crystal; symmetry; system; observed; theory; remark; result
Mo1 Nb1 Ta6; Cmmm; W_Mo, on 1 of 4 sublattice sites; -; r²SCAN+rVV10; -; electronic density of states near the Fermi level (within about 0.4 eV) 1.195 states/eV per atom
P2 S15 Se13 Sn12 Ti3; Cm; two solute atoms far from each other; -; r²SCAN+D3(BJ); doubtful: the moment doesn't fit the electron count, so bands are partly filled on this k-mesh; "total magnetization of the cell 0.750 μ_B; maximum atom-resolved spin moment 0.124 μ_B"
Se4 Sn1 Ta1; C2/m; sheet, number of layers: 1; -; DFT (r2SCAN); -; electronic density of states near the Fermi level (within about 0.2 eV) 0.416 states/eV per atom
Sc3PdGa2; P4/mmm; -; -; DFT (r2SCAN); -; "elastic constant C33 121.3 GPa; elastic constant C44 61.26 GPa; Hill-averaged Poisson ratio 0.308; polycrystalline longitudinal sound velocity 5.124 km s⁻¹; S-wave velocity of the polycrystalline material 2.701 km s⁻¹; Debye temperature Θ_D from the average sound velocity 340.5 K"
delta′-Ti2N; I41/amd; Ge substituting for Ti, 1 in 20; -; hybrid DFT (HSE06); -; substitution energy 3.97 eV
NiAgIn2; Imm2; -; -; TM; doubtful: it includes the strain energy of another functional's geometry; E_form -0.05 eV atom⁻¹
P3 W2; C2/m; (001) surface, slab thickness = 7.6 Å; -; vdW-DF; -; work function Φ 4.66 eV
Ir2 Pd1 Y4; R-3m; (0001) surface, slab thickness = 15.6 Å; -; hybrid DFT (HSE06); -; electronic density of states near the Fermi level (within about 0.2 eV) 0.491 states/eV per atom
Ge1 La2 Zn3; Pmm2; Ag_Zn (next to 2 Ge and 1 Zn), on 1 of 12 sublattice sites; -; DFT-PBEsol; -; electronic density of states near the Fermi level (within about 0.4 eV) 0.821 states/eV per atom
Y2Pt; Pnma; (001) surface, 17.4 Å film; -; v2-sregTM; -; work function Φ 2.94 eV
Ca5 Pb3; P6₃/mcm; Ga_Pb, on 1 of 12 sublattice sites; -; DFT-PBEsol; -; electronic density of states near the Fermi level (within about 0.4 eV) 0.675 states/eV per atom
delta-Pd₂Al₃; -; Pb_Al (11-fold site), on 1 of 27 sublattice sites; -; DFT (r2SCAN); -; electronic density of states near the Fermi level (within about 0.4 eV) 0.226 states/eV per atom
pyrite-type PbO₂; Pa-3; (001) surface, slab thickness = 5.4 Å; -; DFT-PBEsol; -; conduction band minimum below the vacuum level 6.91 eV
Au2 Cs1 Rb1 S4; P4/m; -; -; DFT (r2SCAN); -; electron band mass 0.60 m₀
Mg1 Sb2 Zr1; P-3m1; (10-10) surface, slab thickness = 10.6 Å; -; DFT (r2SCAN); -; work function Φ 4.78 eV
C4 N1 Ti5; Immm; -; -; DFT (r2SCAN); -; "unit-cell edge length a 3.052 Å; cell parameter along the b axis 4.307 Å; unit-cell edge length c 15.26 Å; mass per unit volume 4.990 g/cc; mean NN distance 2.144 Å; mean separation ⟨d⟩ between titanium and its 6 closest neighbors 2.157 Å"
Nb1 Pd1 Si1; P-62m; (10-10) surface, slab thickness = 3.7 Å; -; DFT (r2SCAN); -; electronic density of states near the Fermi level (within about 0.2 eV) 0.607 states/eV per atom
Ba4 Cu1 Ir1 Zn2; P-6m2; -; -; PET-OMat-S (machine-learned potential); -; E_form -0.20 eV atom⁻¹
F6 In1 Rh1; R-3; Mn_Rh, on 1 of 4 sublattice sites; -; DFT (r2SCAN); doubtful; total magnetization of the cell 3.999 μ_B
B1 Fe1; I4₁/amd; -; B1 Fe1 (Pnma): ordered moment = 1.1 μB (for Fe, 4 K, magnetisation); SCAN+rVV10; -; "electronic density of states near the Fermi level (within about 0.4 eV) 0.518 states/eV per atom; near-E_F spin polarization -42.30 %; maximum atom-resolved spin moment 1.658 μ_B"
Ag1 Cu2 Mg1; I-4m2; (100) surface, slab thickness = 9.6 Å; -; hybrid DFT (HSE06); -; theoretical band-gap energy 0.00 eV
Rh3 Ru4; P6₃/m; -; -; DFT-PBEsol; -; "elastic constant C33 651.8 GPa; elastic constant C44 131.0 GPa; Hill-averaged Poisson ratio 0.279; polycrystalline longitudinal sound velocity 6.601 km s⁻¹; S-wave velocity of the polycrystalline material 3.656 km s⁻¹; Debye temperature Θ_D from the average sound velocity 510.5 K"
In1 Ni6 V1; P4/mmm; -; -; DFT (r2SCAN); -; "unit-cell edge length a 3.609 Å; unit-cell edge length c 7.179 Å"
Co4 Cu1 Sc5; P4/mmm; -; -; SevenNet-l3i5 (machine-learned potential); -; "elastic constant C44 23.84 GPa; Hill-averaged Poisson ratio 0.382; polycrystalline longitudinal sound velocity 5.253 km s⁻¹; S-wave velocity of the polycrystalline material 2.294 km s⁻¹; Debye temperature Θ_D from the average sound velocity 308.2 K"